Simulation summary

## CsCl-type VFe
r²SCAN results
bulk modulus K: 112 GPa
measured: bulk modulus 176 GPa (ultrasonic pulse-echo)

## Zr3CN2 (space group P-3m1)
r²SCAN results
bulk modulus K: 250 GPa

## V5Si3N (space group P6_3/mcm)
r²SCAN results
bulk modulus K: 216 GPa

## DyV2Fe10 (space group Immm)
r²SCAN results
bulk modulus K: 135 GPa

## V6MoMn (space group R-3m)
r²SCAN results
bulk modulus K: 151 GPa

## RuTeSe (space group P2_13)
r2SCAN+rVV10 results
bulk modulus K: 137 GPa

## antiperovskite Mn3CuN (space group Pm-3m)
r²SCAN results
bulk modulus K: 132 GPa

## LaNb8O14 (space group Pbam)
r²SCAN results
bulk modulus K: 202 GPa

## kesterite-type Cu2ZnSnSe4
r2SCAN+rVV10 results
bulk modulus K: 68 GPa

## TiP-type HfAs
r²SCAN results
bulk modulus K: 135 GPa

## Sc11Mg9Rh4 (space group Cmmm)
r²SCAN results
bulk modulus K: 63 GPa

## Ni4Ge3Si (space group P21/m)
r²SCAN results
bulk modulus K: 156 GPa